{"compound": "monoclinic H₂CuSiO₄", "space_group": "Pm", "experimental value": "H2CuSiO4 (dioptase, R-3): density 3.31 g/cm³ (single crystal, specific gravity)", "method": "DFT-PBEsol", "density [g/cm³]": 4.328, "mean distance to the nearest neighbour [Å]": 1.355, "lattice constant a [Å]": 4.483, "lattice constant b [Å]": 2.736, "lattice constant c [Å]": 5.040, "β of the conventional cell [°]": 101.9}
{"compound": "triclinic Ga₃AlAs₂Sb₂", "space_group": "P1", "system": "P1 order with 46% unlike pairs", "method": "DFT-PBE", "density [g/cm³]": 4.861, "mean distance to the nearest neighbour [Å]": 2.542, "lattice constant a [Å]": 7.326, "lattice constant b [Å]": 7.343, "lattice constant c [Å]": 8.483}
{"compound": "AlB2-type CaSi₂", "experimental value": "CaSi2 (R-3m): density 2.5 g/cm³ (298 K)", "method": "DFT-PBEsol", "density [g/cm³]": 2.690, "mean distance to the nearest neighbour [Å]": 2.606, "lattice constant a [Å]": 4.054, "lattice constant c [Å]": 4.175, "shortest distance from Ca to another atom [Å]": 3.136}
{"compound": "SnTiO4", "space_group": "P-3m1", "method": "DFT-PBEsol", "density [g/cm³]": 2.415, "lattice constant a [Å]": 6.072, "lattice constant c [Å]": 19.86, "mean distance from the Sn site to its 4 nearest neighbours [Å]": 1.913}
{"compound": "BiRuO3", "space_group": "R3c", "method": "DFT-PBE", "density [g/cm³]": 9.640, "mean distance to the nearest neighbour [Å]": 2.128, "lattice constant a [Å]": 5.794, "lattice constant c [Å]": 12.73, "mean distance from the Ru site to its 6 nearest neighbours [Å]": 2.071}
{"compound": "tetragonal Al₂YScO₆", "space_group": "P4/mmm", "method": "DFT-PBEsol", "density [g/cm³]": 4.838, "mean distance to the nearest neighbour [Å]": 1.970, "lattice constant a [Å]": 3.653, "lattice constant c [Å]": 7.302, "mean distance from the Sc site to its 12 nearest neighbours [Å]": 2.569}
{"compound": "orthorhombic perovskite ScLaO₃", "experimental value": "density 5.786 g/cm³ (perovskite, from unit-cell volume), a = 5.791, b = 8.095, c = 5.68 Å (diffraction, on the paper's own axes)", "method": "DFT-PBE", "density [g/cm³]": 5.672, "mean distance to the nearest neighbour [Å]": 2.171, "lattice constant a [Å]": 5.843, "lattice constant b [Å]": 8.151, "lattice constant c [Å]": 5.700, "shortest distance from Sc to another atom [Å]": 2.114}
{"compound": "tetragonal Ru₂MoTi", "space_group": "P4/mmm", "method": "DFT-PBE", "density [g/cm³]": 9.757, "mean distance to the nearest neighbour [Å]": 2.646, "lattice constant a [Å]": 2.990, "lattice constant c [Å]": 6.588, "mean distance from the Mo site to its 14 nearest neighbours [Å]": 2.897}
{"compound": "tetragonal SrBaOTe", "space_group": "P4/mmm", "method": "DFT-PBE", "density [g/cm³]": 4.777, "mean distance to the nearest neighbour [Å]": 3.097, "lattice constant a [Å]": 4.380, "lattice constant c [Å]": 6.677, "mean distance from the Te site to its 6 nearest neighbours [Å]": 3.178}
{"compound": "hexagonal ZnSe", "experimental value": "density 5.26 g/cm³ (wurtzite, 300 K), a = 4, c = 6.54 Å (wurtzite, 300 K)", "method": "DFT (LDA)", "density [g/cm³]": 5.513, "mean distance to the nearest neighbour [Å]": 2.416, "lattice constant a [Å]": 3.938, "lattice constant c [Å]": 6.476, "mean distance from the Se site to its 4 nearest neighbours [Å]": 2.417}
{"compound": "La3Co2", "space_group": "R-3", "method": "DFT (r2SCAN)", "density [g/cm³]": 7.108, "mean distance to the nearest neighbour [Å]": 2.665, "lattice constant a [Å]": 8.965, "lattice constant c [Å]": 16.15, "mean distance from the Co site to its 9 nearest neighbours [Å]": 2.995}
{"compound": "CuAl2-type NiTa₂", "experimental value": "a = 6.216, c = 4.872 Å (diffraction)", "method": "DFT (r2SCAN)", "density [g/cm³]": 15.03, "mean distance to the nearest neighbour [Å]": 2.558, "lattice constant a [Å]": 6.195, "lattice constant c [Å]": 4.843, "mean distance from the Ta site to its 15 nearest neighbours [Å]": 2.984}
{"compound": "rhombohedral PbB₂VO₆", "space_group": "R-3", "method": "DFT-PBEsol", "density [g/cm³]": 5.641, "mean distance to the nearest neighbour [Å]": 1.550, "lattice constant a [Å]": 4.899, "lattice constant c [Å]": 15.96, "mean distance from the V site to its 6 nearest neighbours [Å]": 1.919}
{"compound": "monoclinic ordered PbS₀.₅Te₀.₅", "space_group": "C2", "method": "DFT-PBEsol", "density [g/cm³]": 8.076, "mean distance to the nearest neighbour [Å]": 3.001, "lattice constant a [Å]": 7.579, "lattice constant b [Å]": 13.11, "lattice constant c [Å]": 7.582, "β of the conventional cell [°]": 109.9}
{"compound": "tetragonal ordered MgTe₀.₅S₀.₅", "space_group": "P-4m2", "method": "DFT-PBEsol", "density [g/cm³]": 3.150, "mean distance to the nearest neighbour [Å]": 2.557, "lattice constant a [Å]": 4.291, "lattice constant c [Å]": 5.963, "mean distance from the Mg site to its 4 nearest neighbours [Å]": 2.619}
{"compound": "rhombohedral ordered NiGe₀.₂₅Si₀.₇₅", "space_group": "R3", "method": "DFT-PBEsol", "density [g/cm³]": 7.053, "mean distance to the nearest neighbour [Å]": 2.359, "lattice constant a [Å]": 6.360, "lattice constant c [Å]": 7.897, "mean distance from the Ni site to its 13 nearest neighbours [Å]": 2.587}